Computed values

When monoclinic TiWS4 (Cm, no. 8) is calculated with r2SCAN+rVV10 (remark: the magnetic order is undecided), the largest atomic magnetic moment is 0.25 μB, the saturation magnetisation μ_0M_s is 0.00 T, the absolute spin polarisation at the Fermi level is 0.00 % and the magnetic energy difference ΔE = E_other − E_FM (lowest-energy other order) is -1 meV per magnetic atom.

When triclinic Cu2GeO5 (P1, no. 1) is calculated with DFT-r2SCAN, the largest atomic magnetic moment is 0.69 μB, the saturation magnetisation μ_0M_s is 0.00 T, the absolute spin polarisation at the Fermi level is 0.00 % and the magnetic energy difference ΔE = E_other − E_FM (lowest-energy other order) is -41 meV per magnetic atom.

We ran DFT-r2SCAN on MgMn4Ge3 (Pnma) and found that its largest atomic magnetic moment is 3.68 μB, its saturation magnetisation μ_0M_s is 0.00 T, its absolute spin polarisation at the Fermi level is 0.00 % and its magnetic energy difference ΔE = E_other − E_FM (lowest-energy other order) is -6 meV per magnetic atom.

We ran r2SCAN+U on orthorhombic Cr3BO6 (Pnma, no. 62) (remark: the magnetic order is undecided) and found that its largest atomic magnetic moment is 2.34 μB, its saturation magnetisation μ_0M_s is 0.00 T and its magnetic energy difference ΔE = E_other − E_FM (lowest-energy other order) is -21 meV per magnetic atom.

We ran DFT-r2SCAN on monoclinic Cu3AlO6 (P2/m, no. 10) (remark: the magnetic order is undecided) and found that its largest atomic magnetic moment is 0.17 μB, its saturation magnetisation μ_0M_s is 0.06 T, its absolute spin polarisation at the Fermi level is 12 % and its magnetic energy difference ΔE = E_other − E_FM (lowest-energy other order) is 3 meV per magnetic atom.

We ran r2SCAN+U on monoclinic Sr5Fe3F19 (Cc, no. 9) (remark: the magnetic order is undecided) and found that its largest atomic magnetic moment is 4.09 μB, its saturation magnetisation μ_0M_s is 0.00 T and its magnetic energy difference ΔE = E_other − E_FM (lowest-energy other order) is -8 meV per magnetic atom.

Experimentally, MnO (Fm-3m) has an ordered moment of 4.79 μB (for Mn). When B8 MnO is calculated with r2SCAN+rVV10, the largest atomic magnetic moment is 4.11 μB, the saturation magnetisation μ_0M_s is 0.00 T and the magnetic energy difference ΔE = E_other − E_FM (lowest-energy other order) is -213 meV per magnetic atom.

When 3C-BaCrO3 is calculated with DFT-r2SCAN, the largest atomic magnetic moment is 1.68 μB, the saturation magnetisation μ_0M_s is 0.00 T, the absolute spin polarisation at the Fermi level is 0.00 % and the magnetic energy difference ΔE = E_other − E_FM (lowest-energy other order) is -31 meV per magnetic atom.

When monoclinic Cu2ZrRuO6 (C2/m, no. 12) is calculated with DFT-r2SCAN, the largest atomic magnetic moment is 0.95 μB, the saturation magnetisation μ_0M_s is 0.09 T, the absolute spin polarisation at the Fermi level is 15 % and the magnetic energy difference ΔE = E_other − E_FM (lowest-energy other order) is -11 meV per magnetic atom.

When AcMnN2 (Cmce) is calculated with DFT-r2SCAN, the largest atomic magnetic moment is 2.71 μB, the saturation magnetisation μ_0M_s is 0.00 T, the absolute spin polarisation at the Fermi level is 0.00 % and the magnetic energy difference ΔE = E_other − E_FM (lowest-energy other order) is -293 meV per magnetic atom.

When PdGa2O3 (Pm) is calculated with DFT-r2SCAN (remark: the magnetic order is undecided), the largest atomic magnetic moment is 0.28 μB, the saturation magnetisation μ_0M_s is 0.02 T, the absolute spin polarisation at the Fermi level is 12 % and the magnetic energy difference ΔE = E_other − E_FM (lowest-energy other order) is 0.0 meV per magnetic atom.

We ran r2SCAN+rVV10 on monoclinic TiP3N6 (P21, no. 4) (remark: the magnetic order is undecided) and found that its largest atomic magnetic moment is 0.76 μB, its saturation magnetisation μ_0M_s is 0.11 T and its magnetic energy difference ΔE = E_other − E_FM (lowest-energy other order) is 1 meV per magnetic atom.

When tetragonal Mn2Pd2ZnAl (P4/mmm, no. 123) is calculated with DFT-r2SCAN, the largest atomic magnetic moment is 4.02 μB, the saturation magnetisation μ_0M_s is 1.13 T, the absolute spin polarisation at the Fermi level is 11 % and the magnetic energy difference ΔE = E_other − E_FM (lowest-energy other order) is 9 meV per magnetic atom.

When FeO(O2) (Imma) is calculated with DFT-HSE06 (remark: the magnetic order is undecided), the largest atomic magnetic moment is 3.12 μB, the saturation magnetisation μ_0M_s is 0.00 T and the magnetic energy difference ΔE = E_other − E_FM (lowest-energy other order) is -25 meV per magnetic atom.

When tetragonal Co3Ni (I4/mmm, no. 139) is calculated with DFT-r2SCAN, the largest atomic magnetic moment is 2.01 μB, the saturation magnetisation μ_0M_s is 1.70 T, the absolute spin polarisation at the Fermi level is 61 % and the magnetic energy difference ΔE = E_other − E_FM (lowest-energy other order) is 168 meV per magnetic atom.

We ran DFT-r2SCAN on hexagonal Li4NbV2Mo5N12 (P-6, no. 174) and found that its largest atomic magnetic moment is 0.75 μB, its saturation magnetisation μ_0M_s is 0.08 T, its absolute spin polarisation at the Fermi level is 56 % and its magnetic energy difference ΔE = E_other − E_FM (lowest-energy other order) is 7.7 meV per magnetic atom.

We ran DFT-r2SCAN on monoclinic LaMn3AlN4 (P2/m, no. 10) and found that its largest atomic magnetic moment is 3.51 μB, its saturation magnetisation μ_0M_s is 0.01 T, its absolute spin polarisation at the Fermi level is 8 % and its magnetic energy difference ΔE = E_other − E_FM (lowest-energy other order) is -361 meV per magnetic atom.

We ran r2SCAN+U on Co3MnO4 (Pmn21) (remark: the magnetic order is undecided) and found that its largest atomic magnetic moment is 3.93 μB, its saturation magnetisation μ_0M_s is 0.00 T and its magnetic energy difference ΔE = E_other − E_FM (lowest-energy other order) is -124.2 meV per magnetic atom.

When cubic Mn2NbSi (Fm-3m, no. 225) is calculated with DFT-r2SCAN, the largest atomic magnetic moment is 0.67 μB, the saturation magnetisation μ_0M_s is 0.23 T, the absolute spin polarisation at the Fermi level is 100 % and the magnetic energy difference ΔE = E_other − E_FM (lowest-energy other order) is 39 meV per magnetic atom.

We ran r2SCAN+U on monoclinic YCoMnF7 (Cc, no. 9) and found that its largest atomic magnetic moment is 4.24 μB, its saturation magnetisation μ_0M_s is 0.00 T and its magnetic energy difference ΔE = E_other − E_FM (lowest-energy other order) is -11 meV per magnetic atom.

We ran DFT-r2SCAN on Tb3FeNi2C3 (Cccm) (remark: 4f moments left out) and found that its largest atomic magnetic moment is 1.74 μB, its saturation magnetisation μ_0M_s is 0.00 T, its absolute spin polarisation at the Fermi level is 0.00 % and its magnetic energy difference ΔE = E_other − E_FM (lowest-energy other order) is -33.3 meV per magnetic atom.

We ran r2SCAN+rVV10 on trigonal La3GaP4 (P3m1, no. 156) and found that its largest atomic magnetic moment is 0.22 μB, its saturation magnetisation μ_0M_s is 0.00 T, its absolute spin polarisation at the Fermi level is 47 % and its magnetic energy difference ΔE = E_other − E_FM (lowest-energy other order) is 35 meV per magnetic atom.

When monoclinic CaYNiF7 (P21/m, no. 11) is calculated with r2SCAN+U, the largest atomic magnetic moment is 1.76 μB, the saturation magnetisation μ_0M_s is 0.00 T and the magnetic energy difference ΔE = E_other − E_FM (lowest-energy other order) is -2 meV per magnetic atom.

When cubic Ca3Hf2Ge (Fd-3m, no. 227) is calculated with DFT-r2SCAN, the largest atomic magnetic moment is 0.65 μB, the saturation magnetisation μ_0M_s is 0.00 T, the absolute spin polarisation at the Fermi level is 0.00 % and the magnetic energy difference ΔE = E_other − E_FM (lowest-energy other order) is -349 meV per magnetic atom.

Measurements on Mn2N (ξ-Fe2N type, Pbcn) find an ordered moment of 1.4 μB (for Mn, 230 K, neutron diffraction). We ran DFT-r2SCAN on tetragonal Mn2N (I41/amd, no. 141) and found that its largest atomic magnetic moment is 3.26 μB, its saturation magnetisation μ_0M_s is 0.00 T, its absolute spin polarisation at the Fermi level is 0.00 % and its magnetic energy difference ΔE = E_other − E_FM (lowest-energy other order) is -170 meV per magnetic atom.

When Ti4C (Cmmm) is calculated with DFT-r2SCAN (remark: the magnetic order is undecided), the largest atomic magnetic moment is 0.19 μB, the saturation magnetisation μ_0M_s is 0.15 T, the absolute spin polarisation at the Fermi level is 14 % and the magnetic energy difference ΔE = E_other − E_FM (lowest-energy other order) is 2 meV per magnetic atom.

When orthorhombic Fe2GaCrO6 (Pna21, no. 33) is calculated with r2SCAN+U, the largest atomic magnetic moment is 3.85 μB, the saturation magnetisation μ_0M_s is 0.00 T and the magnetic energy difference ΔE = E_other − E_FM (lowest-energy other order) is -136 meV per magnetic atom.

When Co3MnSe4 (Cm) is calculated with r2SCAN+rVV10, the largest atomic magnetic moment is 4.13 μB and the saturation magnetisation μ_0M_s is 0.00 T.

We ran r2SCAN+rVV10 on trigonal NbMoMn3P5 (P3m1, no. 156) and found that its largest atomic magnetic moment is 2.89 μB, its saturation magnetisation μ_0M_s is 0.18 T, its absolute spin polarisation at the Fermi level is 2 % and its magnetic energy difference ΔE = E_other − E_FM (lowest-energy other order) is -16 meV per magnetic atom.

Experimentally, NaCu2O2 (Pnma) has an ordered moment of 0.56 μB (for Cu, on the magnetic Cu²⁺ site, by neutron diffraction). When orthorhombic NaCu2O2 (Pnma, no. 62) is calculated with DFT-r2SCAN, the largest atomic magnetic moment is 0.60 μB, the saturation magnetisation μ_0M_s is 0.00 T and the magnetic energy difference ΔE = E_other − E_FM (lowest-energy other order) is -5 meV per magnetic atom.

We ran DFT-r2SCAN on Cr5Po2Te6 (P-3m1) and found that its largest atomic magnetic moment is 3.44 μB, its saturation magnetisation μ_0M_s is 0.49 T, its absolute spin polarisation at the Fermi level is 49 % and its magnetic energy difference ΔE = E_other − E_FM (lowest-energy other order) is 16 meV per magnetic atom.

We ran DFT-r2SCAN on triclinic BaCr2SnS5 (P-1, no. 2) (remark: the magnetic order is undecided) and found that its largest atomic magnetic moment is 2.78 μB, its saturation magnetisation μ_0M_s is 0.33 T and its magnetic energy difference ΔE = E_other − E_FM (lowest-energy other order) is 1 meV per magnetic atom.